Calculated properties

crystal  space group  system  theory  remark  result  measured
Mn<sub>2</sub>Ga<sub>2</sub>Si  P-3m1, No. 164  FM  mBEEF  -  magnetic moment per atom 0.91 μB per atom  -
Au<sub>5</sub>Zn<sub>3</sub>  P4/mmm, No. 123  (001) plane strained biaxially by +1%  HSE06 hybrid DFT  -  calculated energy gap 0.00 eV  -
Nb2Ta3Mo4  P-3m1  on the lattice of Nb2W3Mo4  r2SCAN meta-GGA  -  N(E) within ~0.2 eV of E<sub>F</sub> 0.664 states/eV per atom  -
PtCo<sub>3</sub>Ni  R3m, No. 160  uniaxial [010] strain of -1.5%  HSEsol  -  atomic volume 12.4 Å³/atom  -
C<sub>26</sub>H<sub>12</sub>Te<sub>8</sub>  P-1, No. 2  -  mBEEF  doubtful: it includes the strain energy of another functional's geometry  formation enthalpy 0.26 eV/atom  -
CuAuBi<sub>2</sub>Te<sub>6</sub>  Cm, No. 8  uniaxial [001] strain of +1.6%  r2SCAN meta-GGA  -  atomic volume 33.7 Å³/atom  -
Au3PO4  P-43m  -  GGA-PBEsol  doubtful: two programs disagree under PBEsol  formation enthalpy -0.54 eV/atom  -
Ni<sub>2</sub>CuSn<sub>4</sub>  R-3m, No. 166  lattice parameters set to Ni<sub>2</sub>AuSn<sub>4</sub> values  r2SCAN meta-GGA  -  N(E) within ~0.2 eV of E<sub>F</sub> 0.371 states/eV per atom  -
Tl<sub>2</sub>SnH<sub>5</sub>F  I4mm, No. 107  -  GGA-PBEsol  doubtful  harmonic average of the effective mass of holes over crystal directions 0.824 m_0  -
HgTa2O6  P42/mnm  +3% biaxial strain in the (001) plane  r2SCAN meta-GGA  -  E(ε) − E(0) 17.36 meV per atom; average in-plane normal stress (+ tensile, − compressive) 7.426 GPa  -
Hg<sub>4</sub>SSe<sub>2</sub>Te  Pmm2, No. 25  -  Stillinger-Weber (force field)  -  total energy with respect to the P-4m2-ordered phase -0.416 meV per atom  -
ordered Si<sub>0.125</sub>Ge<sub>0.875</sub>N<sub>2</sub>  R-3, No. 148  -  TM  -  calculated energy gap 2.93 eV  -
Mn<sub>3</sub>As<sub>2</sub>O<sub>8</sub>  P-1, No. 2  -  HSE06 hybrid DFT  not the ground state  atomic volume 13.3 Å³/atom  Mn3As2O8 (P21/c): volume = 13.09 Å³/atom (296 K, diffraction)
Ti8Ge  I4/mmm  -  PET-MAD-S 1.6 (machine-learned potential)  -  Hill-averaged shear modulus G<sub>H</sub> 44.20 GPa; E<sub>Hill</sub> 115.4 GPa; single-crystal elastic constant C11 168.8 GPa; single-crystal elastic constant C12 59.74 GPa; single-crystal elastic constant C13 76.89 GPa; single-crystal elastic constant C33 129.2 GPa  -
UO3  P6/mmm  -  r2SCAN+rVV10  doubtful  effective mass of electrons 1.91 m_0  -
ordered ZnS<sub>0.25</sub>Se<sub>0.75</sub>  Pc, No. 7  -  PET-MAD-S 1.6 (machine-learned potential)  -  atomic volume 22.0 Å³/atom  -
MnIr<sub>3</sub>Al<sub>2</sub>  P-3m1, No. 164  -  GGA-PBEsol  -  atomic orbital magnetic moment (most magnetic element) 0.077 μB; ν<sub>H</sub> 0.292; longitudinal sound speed in the polycrystalline material 5.393 km s⁻¹; transverse wave speed c<sub>T</sub> in a polycrystalline solid 2.922 km s⁻¹; elastic Debye temperature θ<sub>D</sub> 408.5 K  -
Sn<sub>2</sub>MgO<sub>3</sub>  Pmn2<sub>1</sub>, No. 31  (001) plane strained biaxially by +2%  PET-OMAD-S (machine-learned potential)  -  E(ε) − E(0) 2.768 meV per atom; average in-plane normal stress (+ tensile, − compressive) 1.006 GPa  -
ScCr5  C2/m  -  GGA-PBEsol  -  K<sub>0</sub> 199 GPa  -
CaSc<sub>2</sub>O<sub>4</sub>  Pnma, No. 62  P = 10 GPa  HSE06 hybrid DFT  -  calculated lowest direct bandgap 5.198 eV  -
Mg<sub>5</sub>Hg<sub>2</sub>Se<sub>7</sub>  R3m, No. 160  lattice parameters set to Cd<sub>5</sub>Hg<sub>2</sub>Se<sub>7</sub> values  HSE06 hybrid DFT  -  calculated lowest direct bandgap 1.304 eV  -
GeIrF<sub>6</sub>  R-3, No. 148  -  r2SCAN meta-GGA  -  atomic volume 12.8 Å³/atom  -
scheelite-type CaMoO<sub>4</sub>  I4<sub>1</sub>/a, No. 88  (001) plane strained biaxially by +2%  DFT-LDA  -  atomic volume 12.5 Å³/atom  unstrained CaMoO4 (I41/a): volume = 12.99 Å³/atom (298 K, diffraction)
Ag<sub>2</sub>HgGeSe<sub>4</sub>  Pmn2<sub>1</sub>, No. 31  -  HSE12s  -  calculated lowest direct bandgap 0.706 eV  -